DFT results

ordered Hg0.5Cd0.5C2N2S2 (#82), with the lattice vectors of HgZnC4N4S4
functional: HSE06 hybrid DFT
calculated lowest direct band-gap energy E_dir: 3.758 eV
experiment: unstrained Hg0.5Cd0.5C2N2S2 (I-4): band gap 3.27 eV

antiperovskite Mg3NAs (Pm-3m), at 5 GPa
functional: DFT (PBEsol)
cell volume per atom: 14.2 Å^3/atom

BiAl2CuSe2 (#119)
functional: DFT (PBEsol)
VRH shear modulus G: 24.88 GPa
Hill-averaged Young's modulus: 65.51 GPa
C11: 102.6 GPa
C12: 29.69 GPa
C13: 48.28 GPa
C33: 78.98 GPa

CdPb2S3 (#71)
functional: r2SCAN meta-GGA
cell volume per atom: 24.5 Å^3/atom

BeHg4STe4 (Imm2)
functional: PET-OMat-S (machine-learned potential)
lowest optical phonon frequency at Γ (imaginary shown as negative): -211.1 cm-1

ZnPd3 (#166)
functional: PBEsol+DMFT
largest local d moment surviving at long times in the paramagnet: 0.056 μ_B
maximum instantaneous local moment of a d shell: 0.595 μ_B
QP mass enhancement: 1.084

Nb2Sc5O12 (#12), -1.5% isotropic strain within the (100) plane
functional: r2SCAN meta-GGA
lowest optical phonon frequency at Γ (imaginary shown as negative): 94.06 cm-1

InCuPtSc (#216)
functional: HSE06 hybrid DFT
cell volume per atom: 17.1 Å^3/atom

MoWNbO9 (#156)
functional: HSE06 hybrid DFT
cell volume per atom: 14.4 Å^3/atom

HgAg2SiSe4 (#121)
functional: HISS
calculated band gap: 1.35 eV

HgCd2STe2 (#44)
functional: TASK
effective mass of electrons: 0.11 m₀

AlCoRu (#63)
functional: HSE12
electronic DOS in a window of about ±0.2 eV centered on the Fermi energy: 0.239 states/eV per atom
spin polarisation of the electronic states near the Fermi level: -3.37 %
max. atomic spin moment ms: 2.330 μ_B

WTa7N8 (#164)
functional: MACE-MPA-0 (machine-learned potential)
VRH shear modulus G: 165.6 GPa
Hill-averaged Young's modulus: 438.1 GPa
maximum zone-centre phonon frequency ω_max of the modelled cell: 516.0 cm-1
Voigt-Reuss-Hill Poisson ratio ν_VRH: 0.323
isotropic aggregate VP: 6.478 km/s
isotropic aggregate VS: 3.315 km/s

full-Heusler SnPd2Y, under an applied pressure of 7.5 GPa
functional: SOGGA
remark: without LO-TO splitting
highest optical phonon frequency at Γ: 196 cm-1

HgCd2Se3 (#44)
functional: r2SCAN meta-GGA
lowest optical phonon frequency at Γ (imaginary shown as negative): 25.74 cm-1
average κL at 300 K: 1.416 W m-1 K-1
κl,avg (300 K, no isotope scattering): 1.425 W m-1 K-1

Cu2LiSi (#225), under an applied pressure of 10 GPa
functional: DFT-LDA
remark: without LO-TO splitting
highest optical phonon frequency at Γ: 501 cm-1

NaSnP (P63mc)
functional: PET-MAD-S 1.6+D3(BJ) (machine-learned potential)
cell volume per atom: 24.6 Å^3/atom

NbAsP (#12)
functional: AM05
E_form: -0.66 eV per atom

Rh5Ni (P4/mmm), -2% uniaxial strain along [001]
functional: PBEsol+DMFT
largest local d moment surviving at long times in the paramagnet: 0.215 μ_B
maximum instantaneous local moment of a d shell: 1.325 μ_B
QP mass enhancement: 1.340

AuAgS (#11)
functional: r2SCAN meta-GGA
cell volume per atom: 22.8 Å^3/atom

W2VCN2 (#5), under an applied pressure of 5 GPa
functional: DFT (PBEsol)
cell volume per atom: 9.5 Å^3/atom

PdNi3 (#139)
functional: BLYP
electronic DOS in a window of about ±0.2 eV centered on the Fermi energy: 1.637 states/eV per atom
Fermi-surface average of vF: 2.443 10⁵ m/s
spin polarisation of the electronic states near the Fermi level: -80.27 %
max. atomic spin moment ms: 0.738 μ_B

HgTl2PbCl4 (C2/m)
functional: DFT (PBEsol)
cell volume per atom: 29.5 Å^3/atom

TaNi2Al3 (P4/mmm)
functional: HSE06 hybrid DFT
calculated band gap: 0.00 eV

LiCuPt2 (#47), with the lattice vectors of Pt2CuZn
functional: HSE06 hybrid DFT
electronic DOS in a window of about ±0.2 eV centered on the Fermi energy: 0.339 states/eV per atom
Fermi-surface average of vF: 7.790 10⁵ m/s

VSn3 (I4/mmm)
functional: DFT (PBEsol)
lowest optical phonon frequency at Γ (imaginary shown as negative): 50.67 cm-1

ordered Hg0.2Mg0.8S0.2Te0.8 (#160)
functional: r2SCAN+D3(BJ)
directionally averaged hole effective mass (harmonic mean): 0.277 m₀

InBPSb (#11)
functional: DFT-LDA
electronic DOS in a window of about ±0.2 eV centered on the Fermi energy: 0.336 states/eV per atom

IrSnTe4 (C2/m)
functional: PET-OMAD-S (machine-learned potential)
bulk modulus B: 57 GPa

WN2 (Fd-3m), +2.4% biaxial strain in the (001) plane
functional: DFT (PBEsol)
remark: without LO-TO splitting
highest optical phonon frequency at Γ: 1207 cm-1

SrHfAu2Ga2 (P-6m2)
functional: rSCAN
remark: doubtful: it includes the strain energy of another functional's geometry
E_form: -0.68 eV per atom

GeSi8C (#160), under an applied pressure of 4 GPa
functional: DFT (PBEsol)
cell volume per atom: 17.6 Å^3/atom